{"formula": "trigonal Ti2CN", "sg": "P-3m1", "xc": "r²SCAN", "cell volume per atom [Å³ per atom]": 10}
{"formula": "monoclinic AsSBr", "sg": "P2_1/m", "xc": "rVV10", "lowest Γ-point phonon frequency excluding acoustic modes (imaginary reported as negative) [cm-1]": 31.78}
{"formula": "Ba3PtAu2Sb3", "sg": "R32", "xc": "PET-OMat-S (machine-learned potential)", "remark": "without LO-TO splitting", "maximum zone-center phonon frequency (no LO-TO splitting) [cm-1]": 165}
{"formula": "tetragonal ordered Sn0.25Ge0.75", "sg": "I-42d", "xc": "r²SCAN", "remark": "without LO-TO splitting", "maximum zone-center phonon frequency (no LO-TO splitting) [cm-1]": 276}
{"formula": "tetragonal NbAu4", "sg": "I4/m", "case": "-1.6% uniaxial strain along [001]", "xc": "WC", "mean density of states in a window of roughly ±0.2 eV centred on E_F [states/eV per atom]": 0.970}
{"formula": "orthorhombic YNiB2", "sg": "Amm2", "case": "+0.75% uniaxial strain along [100]", "xc": "CHGNet 0.3.0 (machine-learned potential)", "E(ε) − E(0) [meV per atom]": 0.281, "uniaxial stress σ (positive in tension) [GPa]": 0.919}
{"formula": "tetragonal Cs2SbOF5", "sg": "I4mm", "xc": "MS-PBEl", "formation energy per atom [eV per atom]": -2.4}
{"formula": "tetragonal gallium arsenide", "sg": "P4_2/mnm", "case": "+3.6% biaxial strain in the (001) plane", "xc": "HSE06", "cell volume per atom [Å³ per atom]": 26, "experiment": "unstrained GaAs (F-43m): volume = 22.59 Å³/atom (diffraction)"}
{"formula": "HfPd6In", "sg": "P4/mmm", "xc": "HSE06", "calculated energy band gap [eV]": 0.0}
{"formula": "monoclinic Au2InSn", "sg": "Pm", "xc": "LDA", "remark": "doubtful: it includes the strain energy of another functional's geometry", "formation energy per atom [eV per atom]": -0.2}
{"formula": "monoclinic Ag2Cu3Al2", "sg": "C2/m", "case": "-3% uniaxial strain along [001]", "xc": "HSE12", "mean density of states in a window of roughly ±0.2 eV centred on E_F [states/eV per atom]": 0.235, "E(ε) − E(0) [meV per atom]": 3.199, "uniaxial stress σ (positive in tension) [GPa]": -1.144}
{"formula": "NbVS3Te", "sg": "P3m1", "xc": "AM05+SOC", "mean density of states in a window of roughly ±0.2 eV centred on E_F [states/eV per atom]": 0.653, "maximum site-projected spin moment [μB]": 0.748, "largest orbital moment magnitude on any atom [μB]": 0.009}
{"formula": "tetragonal Hf3Ru2Au", "sg": "P4/mmm", "xc": "r²SCAN", "formation energy per atom [eV per atom]": -0.7}
{"formula": "tetragonal WPd2Ag", "sg": "P4/mmm", "case": "+1.5% biaxial strain in the (001) plane", "xc": "LDA+SOC", "mean density of states in a window of roughly ±0.2 eV centred on E_F [states/eV per atom]": 0.473, "mean magnitude of the group velocity on the Fermi surface [10⁵ m/s]": 5.300}
{"formula": "orthorhombic Ga2AlP3", "sg": "C222", "xc": "PET-MAD-S 1.6+D3(BJ) (machine-learned potential)", "direction-averaged lattice contribution to the thermal conductivity at 300 K [W m⁻¹ K⁻¹]": 37.68, "Tr(κ_L)/3 at 300 K with zero isotopic mass variance [W m⁻¹ K⁻¹]": 38.55}
{"formula": "NaIrS2", "sg": "P-3m1", "xc": "mBEEF", "effective mass of electrons [m_0]": 0.43}